Calculated properties

Ni4GeSi3 (space group Cmc21) by GGA-PBEsol → formation enthalpy -0.53 eV per atom
rock-salt magnesium oxide by TPSS → polycrystalline shear modulus in the Voigt-Reuss-Hill approximation 125.8 GPa, VRH-averaged elastic modulus E 298.2 GPa, stiffness matrix element C11 292.9 GPa, stiffness matrix element C12 90.26 GPa, stiffness matrix element C44 145.4 GPa; vs expt.: shear modulus 131 GPa, Young's modulus 315 GPa (ceramic, 293 K), C11 297.8 GPa (single crystal, 300 K), C12 96 GPa, C44 156.13 GPa (single crystal, 298 K)
ScPb$_{2}$SbO$_{6}$ (space group No. 123), 33% unlike-species pairs, P4/mmm ordering by SevenNet-l3i5 (machine-learned potential) → average volume per atom 13.7 Å³/atom
PbCaZr$_{2}$O$_{6}$ (space group No. 123) by GGA-PBEsol → m$_{e}$* 0.64 m_e
CoRhAl$_{4}$ (space group No. 166) by SCAN → DOS within ~0.2 eV of E$_{F}$ 0.473 states/eV per atom
YGa$_{3}$ (space group No. 221), under 10 GPa by GGA-PBEsol → unit-cell parameter a 4.066 Å, calculated density 7.364 g cm⁻³, ⟨d$_{NN}$⟩ 2.875 Å
ordered CoNiSi$_{0.5}$Ge$_{1.5}$ (space group No. 6), -1% uniaxial deformation along [010] by GGA-PBE → DOS within ~0.2 eV of E$_{F}$ 0.381 states/eV per atom
vacancy-ordered double perovskite Cs2PdCl6 (space group Fm-3m) by r²SCAN → calculated energy gap 1.64 eV
α-LiAlO2 (space group R-3m), -0.75% biaxial strain in the (0001) plane by GW (G0W0@PBE) → calculated energy gap 9.53 eV
cadmium fluoride (CdF$_{2}$) (space group No. 180) by PBEsol+D3 → calculated minimum direct energy gap 3.747 eV; vs expt.: CdF2 (Fm-3m): smallest direct gap 8.7 eV
dihafnium nitride (Hf$_{2}$N) (space group No. 136), under biaxial strain of +3.6% in the (001) plane, other dimensions fixed by AM05 → DOS within ~0.2 eV of E$_{F}$ 0.440 states/eV per atom
CsGeBrI$_{2}$ (space group No. 123) by HSE06@PBE → calculated minimum direct energy gap 0.854 eV
Li$_{2}$ScFeF$_{7}$ (space group No. 74) by r²SCAN → net spin moment 0.00 μB/atom
cesium silver antimony chloride double perovskite (space group No. 225), under biaxial strain of +2% in the (110) plane, other dimensions fixed by LDA → hole eff. mass (directional harmonic avg.) 0.363 m_e
BaSrZr2O6 (space group Amm2) by MACE-MPA-0 (machine-learned potential) (remark: without LO-TO splitting) → highest Γ-point phonon frequency 748 1/cm
Zn2InAl3O8 (space group Cm) by r2SCAN+rVV10 (remark: doubtful: it includes the strain energy of another functional's geometry) → formation enthalpy -2.55 eV per atom
SnPb4SSe4 (space group I4mm) by PBE0 → calculated energy gap 0.96 eV
WGeSi (space group I4mm), +0.75% biaxial strain in the (001) plane by GGA-PBE → average volume per atom 14.7 Å³/atom
Cd3Mg3S5Se (space group P3m1) by MACE-MPA-0 (machine-learned potential) → polycrystalline shear modulus in the Voigt-Reuss-Hill approximation 16.13 GPa, VRH-averaged elastic modulus E 43.84 GPa, stiffness matrix element C11 80.30 GPa, stiffness matrix element C12 40.96 GPa, stiffness matrix element C13 34.39 GPa, stiffness matrix element C33 85.24 GPa
La$_{3}$RuAl$_{2}$O$_{9}$ (space group No. 123) by LDA → calculated energy gap 0.00 eV
TiPtSe4 (space group P2/m) by rVV10 → bulk elastic modulus 41 GPa
murashkoite (iron monophosphide), +4.5% shear deformation between [100] and [001] by GGA-PBEsol → net spin moment 0.00 μB/atom
GeNi2O4 (space group I-42m), on the lattice of GeCu2O4 by GGA-PBEsol → largest on-site spin moment 0.156 μB; vs expt.: unstrained GeNi2O4 (cubic, Fd-3m): ordered moment 2.2 μB (for Ni, 4.2 K)
ordered Na$_{1.5}$Li$_{0.5}$ZnS$_{2}$ (space group No. 44), under 10 GPa by GGA-PBEsol → m$_{e}$* 0.26 m_e